{"compound": "Al4GeSb2Se", "space_group": "I-42m", "system": "(102) surface", "method": "r2SCAN+rVV10", "ionization energy [eV]": 5.17}
{"compound": "hexagonal Ba3Al5", "space_group": "P6_3/mmc, hexagonal", "method": "r2SCAN meta-GGA", "magnetic moment [μB per atom]": 0.00}
{"compound": "(121)-oriented tetragonal PtTe surface", "space_group": "P4_2/m, tetragonal", "method": "r2SCAN+rVV10", "ionization energy [eV]": 5.21}
{"compound": "tetragonal Sr4Ti3O10", "space_group": "I4/mmm, tetragonal", "system": "silver at an interstitial site", "method": "the study of a defect (r2SCAN, against HSE06's band edges)", "defect's formation energy in mid-gap, under the growth that favours it [eV]": 3.36, "interstitial's formation energy in mid-gap, from its element [eV]": 3.36}
{"compound": "rhombohedral LuBiO2", "space_group": "R-3m, rhombohedral", "method": "HSE06 with spin-orbit coupling", "narrowing of HSE06's band gap by spin-orbit coupling [eV]": 0.00}
{"compound": "LiTi5Te10", "space_group": "P-1", "system": "(01-1) surface", "method": "r2SCAN+rVV10", "surface energy [J/m²]": 0.24}
{"compound": "tetragonal CrRh18Zn10B8", "space_group": "P4/mbm, tetragonal", "method": "r2SCAN meta-GGA", "magnetic moment [μB per atom]": 0.00}
{"compound": "Cu4O(AsO4)2", "space_group": "P-1", "system": "neutral O vacancy", "method": "r2SCAN meta-GGA", "change of the net moment by a vacancy [μB]": 0.00}
{"compound": "rhombohedral Y2W2O7", "space_group": "R3m, rhombohedral", "method": "r2SCAN meta-GGA", "volume [Å³ per atom]": 12.2}
{"compound": "Y3Ge5", "space_group": "Fdd2", "method": "GGA-PBEsol", "density [g/cm³]": 6.29, "energy above competing phases [meV/atom]": -13, "states at Fermi level [per eV per atom]": 0.37}
{"compound": "WZ InP", "system": "start: r²SCAN", "method": "G0W0@r2SCAN", "least direct gap by G0W0 from r2SCAN [eV]": 1.71, "excess of the least direct gap over the band gap by G0W0 from r2SCAN [eV]": 0.00, "experiment": "InP (P63mc): band gap 1.42 eV (nanostructure, 300 K, photoluminescence)"}
{"compound": "orthorhombic La5Pb2Sn2", "space_group": "Cmce, orthorhombic", "method": "r2SCAN+rVV10", "remark": "the magnetic order is undecided", "largest atomic moment [μB]": 0.12, "magnetisation [T]": 0.03, "size of the spin polarisation at Fermi level [%]": 46}
{"compound": "triclinic Gd8Ga7AlO24", "space_group": "P-1, triclinic", "method": "r2SCAN meta-GGA", "remark": "the magnetic order is undecided", "largest atomic moment [μB]": 6.86, "magnetisation [T]": 0.00, "lead of parallel spins over the best other order [meV per magnetic atom]": -2}
{"compound": "(021)-oriented monoclinic Sr4GeN4 surface", "space_group": "C2/c, monoclinic", "method": "r2SCAN meta-GGA", "ionization energy [eV]": 1.86}
{"compound": "rhombohedral BaGdO3", "space_group": "R-3c, rhombohedral", "system": "helium at an interstitial site", "method": "r2SCAN meta-GGA", "binding energy of one added He atom [eV]": -1.05, "volume that one added He atom takes up [Å³]": 5.3, "change of the cell's net moment with one He atom added [μB]": 0.00}
{"compound": "KCdAs", "space_group": "P4/nmm", "method": "r2SCAN+rVV10", "shear modulus [GPa]": 18, "Young's modulus [GPa]": 46}
{"compound": "(10-1)-oriented monoclinic Ba4Mg(CN2)4F2 surface", "space_group": "P2_1/c, monoclinic", "method": "r2SCAN meta-GGA", "surface energy [J/m²]": 0.65}
{"compound": "La2Ni4GeSb3", "space_group": "P-4m2", "method": "r2SCAN meta-GGA", "formation energy [eV per atom]": -0.74}
{"compound": "monoclinic Cs24LaPr7O24", "space_group": "Cm, monoclinic", "method": "r2SCAN0", "remark": "4f levels left out", "computed band gap [eV]": 4.06}
{"compound": "Rh7Ir3", "space_group": "C2/m", "system": "dilute Ta solute", "method": "r2SCAN meta-GGA", "heat of solution of Ta [eV]": -2.37, "heat of solution of Ta at saturation [eV]": 0.45, "change of volume by one atom of Ta [Å³]": 3.6}
{"compound": "La2YO3", "space_group": "P-3m1", "system": "(10-11) surface", "method": "r2SCAN+rVV10", "work function [eV]": 2.67}
{"compound": "tetragonal ScRuZn2", "space_group": "I4/mmm, tetragonal", "method": "r2SCAN meta-GGA", "computed band gap [eV]": 0.00}
{"compound": "In24MoAs7Te24", "space_group": "Cm", "method": "r2SCAN+rVV10", "formation energy [eV per atom]": -0.33}
{"compound": "Au2O3", "space_group": "Fdd2", "method": "r2SCAN meta-GGA", "shear modulus [GPa]": 45, "Young's modulus [GPa]": 119}
{"compound": "orthorhombic SrPdGa3", "space_group": "Cmcm, orthorhombic", "method": "GGA-PBEsol", "density [g/cm³]": 6.80, "energy above competing phases [meV/atom]": -29, "states at Fermi level [per eV per atom]": 0.28}
{"compound": "ZnAl2Te4", "space_group": "I-4", "method": "HSE06 hybrid DFT", "volume [Å³ per atom]": 31.1}
{"compound": "ordered spinel LiAl5O8", "method": "r2SCAN meta-GGA", "density [g/cm³]": 3.63, "energy above competing phases [meV/atom]": -23, "cohesive energy [eV/atom]": 6.25, "experiment": "density 3.61 g/cm³ (zeta alumina, cubic)"}
{"compound": "monoclinic RbCuZrTe3", "space_group": "P2_1/m, monoclinic", "method": "HSE06 hybrid DFT", "computed band gap [eV]": 0.50}
{"compound": "tetragonal Bi2OS2", "space_group": "P4/nmm, tetragonal", "method": "r2SCAN+rVV10", "magnetic moment [μB per atom]": 0.00}
{"compound": "tetragonal CuIn3Sb2Te2", "space_group": "P-4m2, tetragonal", "method": "a search for surface states (r2SCAN+rVV10)", "remark": "a narrow gap among heavy atoms, without spin-orbit coupling", "computed reach of empty surface states into the gap [eV]": 0.00, "computed reach of filled surface states into the gap [eV]": 0.00, "computed part of the gap that surface states fill [eV]": 0.00}
{"compound": "trigonal ordered Zr0.75Ti0.25Mn2", "space_group": "P3m1, trigonal", "method": "r2SCAN meta-GGA", "magnetic moment [μB per atom]": 0.00}
{"compound": "Sc4CoNi2", "space_group": "I4/mmm", "method": "r2SCAN meta-GGA", "shear modulus [GPa]": 48, "Young's modulus [GPa]": 122}